Calculated properties

When Ge4NiPd2Pt [Pm] is calculated with DFT-PBE, the N(E) within ~0.2 eV of EF is 0.335 states/eV per atom.

When FeGa8Lu2 [P4/mmm] is calculated with DFT-PBE, the ΔEf is -0.41 eV/atom.

When LaSn3 (lanthanum tristannide) [Pm-3m] (fixed LaPb3 cell) is calculated with rev-vdW-DF2 (remark: without LO-TO splitting), the top zone-centre optical mode is 113 cm^-1.

When PtNiRu2 [C2/m] is calculated with DFT-PBEsol, the N(E) within ~0.2 eV of EF is 1.431 states/eV per atom, the mean carrier speed at the Fermi energy is 3.046 10⁵ m/s, the Drude ħω_p (rms average over x, y and z) is 6.265 eV and the directionally averaged resistivity–mean free path product is 5.433 10⁻¹⁶ Ω m².

We ran MACE-MPA-0 (machine-learned potential) on O6PtSc2Sn [P-6m2] and found that its stiffness matrix element C11 is 158.0 GPa, its stiffness matrix element C12 is 248.8 GPa, its stiffness matrix element C13 is 104.0 GPa, its stiffness matrix element C33 is 174.3 GPa and its stiffness matrix element C44 is 24.24 GPa.

We ran EAM (force field) on Co3Fe2Pd3 [P-4m2] and found that its bulk modulus K is 177 GPa.

We ran DFT-PBEsol on rock-salt InSb [Fm-3m] and found that its ν_VRH is 0.387. As measured, InSb (F-43m) has a Poisson's ratio of 0.298 (isotropic average of measured elastic constants).

When MgTiGeO5 [Amm2] (+1.5% biaxial strain in the (100) plane) is calculated with rigid-ion Morse (force field), the E(ε) − E(0) is 5.576 meV/atom and the avg. in-plane stress (+ = tension) is 5.178 GPa.

We ran DFT-PBEsol on In5N8Sc3 [Cmm2] (ε_biax = -1.5% in the (010) plane) and found that its first-shell N bond distance (max.) is 2.164 Å and its (010) out-of-plane strain is 1.407 %.

When AlAsInP [Pmm2] (ε_biax = -2% in the (001) plane) is calculated with DFT-PBEsol, the directionally averaged hole effective mass (harmonic mean) is 0.183 mₑ, the E(ε) − E(0) is 6.373 meV/atom and the avg. in-plane stress (+ = tension) is -2.094 GPa.

We ran SCAN on Hf5N6Nb [P-3m1] and found that its cell volume per atom is 11.2 A^3/atom.

When GeHf2 [I4/mcm] (ε_biax = -1.5% in the (100) plane) is calculated with DFT-r2SCAN, the unit-cell edge length c is 5.190 Å, the crystal density is 12.72 g/cm3, the nearest-neighbor distance averaged over all atoms is 2.729 Å, the minimum first-shell distance around Ge is 2.595 Å, the first-shell Ge bond distance (max.) is 2.815 Å and the (100) out-of-plane strain is 0.903 %. In the lab, unstrained GeHf2 (I4/mcm) shows a = 6.596, c = 5.291 Å (polycrystal, X-ray powder diffraction).